First-principles data

Formula  Symmetry  Method  Result  measured
Cs$_{2}$BaSrBi$_{2}$  P4/nmm  r²SCAN+rVV10  formation enthalpy -0.90 eV/atom  -
Ca$_{3}$Cu$_{2}$O$_{4}$F$_{2}$  I4/mmm  r2SCAN  V/N 12.1 Å3/atom  -
Li$_{3}$La$_{3}$Tl$_{2}$In  P$\bar{6}$2m  r2SCAN  formation enthalpy -0.42 eV/atom  -
Na$_{2}$MnCl$_{4}$  Pbam  PBE  V/N 23.3 Å3/atom  volume = 22.66 Å³/atom (diffraction)